Formula, Space group, System, Functional, Electron affinity [eV], expt.
epsilon-InSe, P-6m2, "sheet, 2 layers", DFT (r2SCAN), 4.48, "InSe (layered, R3m): electron affinity = 4.45 eV (few layers)"
AlN (aluminum nitride), -, "(101̄0) slab, 16.1 Å film", DFT (LDA), 3.11, AlN (P63mc): electron affinity = 1.9 eV
(111) cuprite-type silver oxide surface, -, 5.4 Å film, DFT-PBEsol, 4.66, -
(110) chalcopyrite zinc germanium arsenide surface, -, 4.0 Å film, DFT-PBE, 4.33, "ZnGeAs2 (chalcopyrite, I-42d): electron affinity = 4.2 eV"
(001) Sc₂AlN₃ surface, Immm, 13.9 Å film, DFT (LDA), 3.12, -
Ga₃Se₂S, Cm, "atomically thin sheet, 1 layer", PBE+D3(BJ), 3.80, -
WMoSe4, Pmma, "sheet, 2 layers", PBE+D3(BJ), 3.87, -
1T-SnSe2, P-3m1, "sheet, 3 layers", r2SCAN+rVV10, 5.34, SnSe2 (P-3m1): electron affinity = 5.18 eV (n-type)